DFT results

Q: What does optB86b-vdW give for NaScHf$_2$O$_6$ in #121 (at 16 GPa) (remark: doubtful)?
A: The electron effective mass m* is 3.55 m_0.

Q: What does PET-OMat-S (machine-learned potential) give for Mn$_2$CoCuSb$_2$ in #160 (remark: without LO-TO splitting)?
A: The highest phonon wavenumber at q = 0 (without LO–TO splitting) is 234 cm⁻¹.

Task: estimate the MACE-MPA-0 (machine-learned potential) result for TiVSn$_2$S$_8$ in #12 (remark: without LO-TO splitting).
Answer: highest phonon wavenumber at q = 0 (without LO–TO splitting) 311 cm⁻¹

Q: What does LDA give for CdIn2S4 in Fd-3m?
A: The V/N is 22 A^3/atom.
Experiment gives it a volume of 22.48 Å³/atom (diffraction).

Task: estimate the PBE result for Pb$_5$Sn$_2$S$_5$Se$_2$ in #160 (-1.5% biaxial strain in the (10-10) plane).
Answer: length of lattice vector c 71.94 Å, density 7.033 g/cm³, average nearest-neighbor distance 2.959 Å, smallest first-neighbour distance of sulfur 2.880 Å, distance from S to its farthest first-shell neighbor 3.028 Å and ε$_{zz}$ (z normal to the (10$\bar{1}$0) plane) 1.308 %

Q: What does r2SCANh give for Bi4AsO4I in C2/m (+1.5% uniaxial strain along [001], other dimensions held)?
A: The calculated energy gap is 0.9 eV.

Q: What does PBE give for In$_2$GaAlN$_4$ in #156 (+1.5% biaxial strain in the (11-20) plane, other dimensions held)?
A: The electron effective mass m* is 0.07 m_0.

Task: estimate the LDA result for Co$_5$Ni in #10 (+1.5% biaxial strain in the (001) plane).
Answer: calculated energy gap 0.0 eV

Task: estimate the PBEsol result for CsSn in #63 (on the lattice of CsGe) (remark: doubtful).
Answer: average Fermi velocity 4.537 10⁵ m/s

Q: What does PBEsol give for WSiC2 in P3m1 (P3m1 order with 12% unlike pairs)?
A: The density is 8.550 g/cm³, the average nearest-neighbor distance is 1.942 Å, the lattice parameter along the a axis is 3.095 Å and the length of lattice vector c is 22.09 Å.

Task: estimate the PBE result for MnNiP in #189.
Answer: formation energy per atom -0.6 eV atom⁻¹

Task: estimate the r2SCAN result for YSc$_4$InN$_6$ in #38 (+2.4% biaxial strain in the (001) plane, other dimensions held).
Answer: average nearest-neighbor distance 2.178 Å, smallest first-neighbour distance of indium 2.250 Å and distance from In to its farthest first-shell neighbor 2.364 Å

Task: estimate the PBEsol result for Ca$_2$MoFeSi$_2$ in #115 (at 1.5 GPa).
Answer: magnetic moment per atom 0.4 μ_B/atom

Task: estimate the PBEsol result for MnFeCoNi$_5$ in #25 (-0.5% biaxial strain in the (001) plane).
Answer: lattice parameter along the a axis 3.461 Å, length of lattice vector b 3.513 Å, length of lattice vector c 7.012 Å, density 9.024 g/cm³, average nearest-neighbor distance 2.447 Å and smallest first-neighbour distance of manganese 2.466 Å

Q: What does PBEsol give for Ag$_5$Cl$_3$I$_2$ in #71?
A: The V/N is 23 A^3/atom.

Task: estimate the PBEsol result for PrNi2B2C in I4/mmm (+2.4% biaxial strain in the (110) plane, other dimensions held) (remark: doubtful: the cells may be in different spin or electronic states, so their differences needn't come from the stated change).
Answer: magnetic moment per atom 0.4 μ_B/atom

Task: estimate the PET-OMAD-S (machine-learned potential) result for Sn$_2$GeSe$_3$ in #164 (+3% biaxial strain in the (10-10) plane, other dimensions held).
Answer: E$_{strained}$ − E$_{unstrained}$ 16.28 meV atom⁻¹ and average in-plane stress (σ$_{xx}$ + σ$_{yy}$)/2 (tensile > 0) 3.285 GPa

Q: What does LDA give for an isolated sheet of La$_2$GeBr$_2$ (+1.6% biaxial strain in its plane)?
A: The ionization potential (IP) is 4.8 eV.

Task: estimate the PBE result for fcc Pt.
Answer: V/N 16 A^3/atom
Measurements on Pt (Fm-3m) find a volume of 15.08 Å³/atom (diffraction).

Task: estimate the PBE result for Lu$_2$MnAl in #57.
Answer: V/N 21 A^3/atom

Task: estimate the PBEsol result for HfCo$_2$Si in #123 (+1% uniaxial strain along [110]).
Answer: lattice parameter along the a axis 2.785 Å, length of lattice vector c 6.451 Å, density 10.77 g/cm³, average nearest-neighbor distance 2.451 Å, smallest first-neighbour distance of hafnium 2.735 Å and distance from Hf to its farthest first-shell neighbor 2.785 Å

Q: What does r2SCAN give for NaZn$_2$ in #227 (at 2.5 GPa) (remark: doubtful)?
A: The N(E) within ~0.2 eV of E$_F$ is 0.297 states/eV per atom.

Q: What does HSE03 give for wurtzite InN?
A: The calculated min. direct gap is 0.388 eV.
As measured, it has a band gap of 0.7 eV (approximate).

Q: What does PBEsol give for an isolated sheet of Re$_2$S$_3$Se (remark: doubtful: the cells may differ in a second way, such as a distortion that only some of them made, so their differences needn't come from the stated change)?
A: The work function is 4.5 eV.